[r2SCAN+rVV10+SOC] Pt3NiLa4Si4 in C2, pressurized to 0.5 GPa: V/N = 21.4 Å3/atom
[r2SCAN+D3(BJ)] 2Ha-tantalum diselenide, under +1.12% shear between [1-100] and [0001] (remark: without LO-TO splitting): highest-frequency Γ mode without LO–TO splitting = 267 1/cm
[r2SCAN+SOC] Fe4LaCa3C4 in I4mm, -1% equibiaxial strain in (100): near-Fermi-level density of states (DOS, window half-width ≈ 0.4 eV) = 0.721 states/eV per atom, E(ε) − E(0) = 1.909 meV/atom, mean in-plane normal stress in the tension-positive convention = -1.880 GPa
[PBEsol+DMFT] HfMoS3Te in P3m1, at 2 GPa: maximum PM-phase persistent d-shell moment = 0.064 Bohr magnetons, largest instantaneous d-shell moment m_inst = 1.746 Bohr magnetons, mass enhancement m*/m = 1.020
[CHGNet 0.3.0 (machine-learned potential)] copper germanium sulfide (Cu2GeS3) in Imm2, under uniaxial strain of +1.2% in the [001] direction: V/N = 18.8 Å3/atom
[DFT (PBEsol)] YAgO in P4/nmm (remark: without LO-TO splitting): highest-frequency Γ mode without LO–TO splitting = 544 1/cm
[DFT (PBEsol)] Ir7Hf in Fm-3m: ρ(300 K) = 8.7 μΩ·cm
[r2SCAN meta-GGA] TiCr2 in Fd-3m: heat of formation = 0.08 eV/atom
[r2SCAN meta-GGA] vacancy-ordered double perovskite cesium hafnium bromide in Fm-3m, I4/m symmetry prior to optimization: relative energy E_rel (reference: Fm-3m structure) = -0.01 meV/atom
[vdW-DF3-opt1] InAlBaSe2Te2 in Ama2: average electron effective mass = 0.38 mₑ
[DFT (PBEsol)] Ba2SeS2 in C2/m: V/N = 29.9 Å3/atom
[HISS] Ni2PdCo in R3m, +2.4% equibiaxial strain in (0001) (remark: doubtful: the run may have ended in a false, metastable or unconverged electronic or spin state): near-Fermi-level density of states (DOS, window half-width ≈ 0.2 eV) = 0.288 states/eV per atom, spin polarization around the Fermi energy = -22.41 %, highest spin magnetic moment among all atomic sites = 1.969 Bohr magnetons, E(ε) − E(0) = -24.64 meV/atom, mean in-plane normal stress in the tension-positive convention = -0.602 GPa
[DFT-LDA] SrMgCd5 in I-4m2: near-Fermi-level density of states (DOS, window half-width ≈ 0.2 eV) = 0.331 states/eV per atom
[LDA+SOC] AuPbAs in P3m1: theoretical energy band gap = 0.00 eV
[DFT (PBEsol)] SnAl2ZnN4 in I-4: elastic stiffness coefficient c13 = 140.5 GPa, elastic stiffness coefficient c33 = 240.3 GPa, elastic stiffness coefficient c44 = 134.9 GPa, Hill-averaged Poisson ratio = 0.278, v_L (polycrystal) = 7.595 km/s, aggregate shear-wave velocity V_S = 4.212 km/s
[r2SCAN+SOC] Bi3Ga3Te4Se2 in P-1 (remark: doubtful: it includes the strain energy of another functional's geometry): ΔE_mix vs. R-3m GaBiTe2 and R-3m GaBiSe2 = 14.14 meV/atom
[HSE06+D3(BJ)] Mo3TiS6Te2 in P3m1: V/N = 18.5 Å3/atom
[LAK] W6AlTa in P4/mmm: heat of formation = 0.04 eV/atom
[PET-MAD-S 1.6+D3(BJ) (machine-learned potential)] Cs2H2FCl3 in Fmm2: lowest zone-center optical phonon frequency (negative if imaginary) = 30.51 1/cm
[DFT (PBEsol)] InZnAu4Ba in I-4m2: V/N = 20.5 Å3/atom
[r2SCAN meta-GGA] FeMnNb4Ta4 in Cmmm: length of lattice vector a = 4.489 Å, length of lattice vector b = 16.24 Å, lattice parameter c = 4.491 Å, ρ = 12.24 g/cc, ⟨d_NN⟩ = 2.732 Å, distance from iron to the closest atom in its first coordination shell = 2.698 Å
[HSE06 hybrid DFT] Sr2SiS4 in P2_1/m: theoretical energy band gap = 3.95 eV [lab value: band gap = 4.35 eV (monoclinic P21/m, powder, diffuse reflectance)]
[r2SCAN meta-GGA] GaTl2In3Pd6 in Cmmm: ρ = 11.47 g/cc, ⟨d_NN⟩ = 2.758 Å, length of lattice vector a = 4.623 Å, length of lattice vector b = 14.05 Å, lattice parameter c = 6.513 Å, Tl-site bond length averaged over the 8 nearest neighbours = 2.894 Å
[r2SCAN meta-GGA] Zr2BiNaO6 in R3: average electron effective mass = 0.66 mₑ